Computed values

compound  space group  case  theory  remark  calculated E$_{g}$ (direct) [eV]  lab value
radium calcium antimonide (RaCa$_{2}$Sb$_{2}$)  #164  (11$\bar{2}$0) slab, slab thickness = 10.3 Å  PBEsol  -  1.267  -
beryllium cadmium selenide (Be$_{2}$CdSe$_{3}$)  #43  (010) slab, slab thickness = 11.6 Å  HSEsol  -  3.261  -
lead cadmium sulfide (Pb$_{5}$CdS$_{6}$)  #12  -  HISS  -  1.597  -
magnesium zinc telluride (MgZn$_{2}$Te$_{3}$)  #9  -  HSE12s  -  2.582  -
rubidium lanthanum selenide (RbLaSe$_{2}$)  #166  -  HSE06  -  3.426  -
strontium yttrium fluoride (SrY$_{2}$F$_{8}$)  #5  -  HSE12  -  9.535  -
zinc telluride (ZnTe)  #59  -  HSE06  -  2.140  ZnTe (F-43m): band gap = 2.39 eV (2 K)
BiSb$_{3}$Se$_{4}$Te$_{2}$  #8  freestanding sheet, 3 layers thick  HSE03  doubtful: the result may owe much to the strain of another method's geometry  0.932  -
Ba4AsBr5  Immm  (100)-oriented surface, slab thickness = 4.9 Å  PBEsol  -  1.784  -
lanthanum copper oxide (La$_{3}$CuO$_{6}$)  -  film with its surfaces parallel to the (110) planes, film thickness ~10 Å, plane indexed on the ordered lattice, S replacing the outermost O atoms  HSE06  -  1.540  -
Ra2TeH2  I4/mmm  (101) surface, 8.5 Å film  HSEsol  -  2.463  -
6H-PbI$_{2}$  -  freestanding sheet, number of layers: 1  rev-vdW-DF2  -  2.876  PbI2 (R-3m): band gap = 2.98 eV (film, 1 layer, scanning tunnelling spectroscopy)
Y$_{2}$OBr$_{2}$  #12  freestanding sheet, number of layers: 1  HSE06+D3(BJ)  -  0.601  -
PbAt$_{2}$  #166  -  LAK  -  1.806  -
tungsten aluminum oxide (WAlO$_{4}$)  #14  (010) slab, slab thickness = 9.0 Å  HISS  doubtful  0.584  -
lithium zirconium oxide (Li$_{2}$ZrO$_{3}$)  #65  (010) slab, slab thickness = 14.2 Å  HSE06  -  5.814  bulk Li2ZrO3 (C2/c): smallest direct gap = 5.5 eV (powder, UV-vis diffuse reflectance)
Ga$_{4}$N$_{3}$As (010)  #8  slab thickness = 6.7 Å  HSEsol  -  1.910  -
Cu$_{2}$CdGeS$_{3}$Se (010)  #8  slab thickness = 7.8 Å  HSE06  -  2.361  -
Zn$_{2}$Ge$_{3}$O$_{8}$ (100)  #12  slab thickness = 14.4 Å  HISS  -  5.530  -
LaAlWO6  P312  -  r2SCAN+D3(BJ)  -  3.541  -
MgZrN2  Pnma  (001) surface, 11.1 Å film  HISS  -  2.950  -
radium gallium arsenide (RaGaAs)  #156  (11$\bar{2}$0) slab, slab thickness = 13.1 Å  HSE06  -  0.810  -
Pb$_{4}$SnSe$_{4}$Te (010)  #8  slab thickness = 8.7 Å  HSE12s  -  1.389  bulk Pb4SnSe4Te (alloy, Fm-3m): band gap = 0.14 eV (300 K, handbook value)
InGa$_{2}$TeSe$_{2}$  #8  freestanding sheet, number of layers: 1  r2SCAN+D3(BJ)-ATM  -  1.667  -
Cu2GeSeTe2  Imm2  (100) surface, 4.2 Å film  HSE12s  -  1.539  -
CsRbZn2P2  P-3m1  (11-20) surface, 6.1 Å film  LDA  -  0.854  -
palladium zinc oxide (Pd$_{3}$Zn$_{2}$O$_{8}$)  #12  -  r2SCAN  -  1.415  -
In2GaP2As  Cm  -  HSE03  -  1.036  -
Ga$_{2}$Al$_{2}$NP$_{3}$ (010)  #8  slab thickness = 9.1 Å  PBEsol  -  1.076  -
Ag2SnTiS4  Pmn21  (110) surface, 10.5 Å film  LDA  -  1.402  -
bismuth indium gallium sulfide (BiIn$_{2}$GaS$_{6}$)  #11  -  HISS+SOC  -  2.669  -
magnesium cadmium zinc selenide (MgCd$_{2}$ZnSe$_{4}$)  #156  (11$\bar{2}$0) slab, slab thickness = 8.4 Å  HISS  -  3.189  -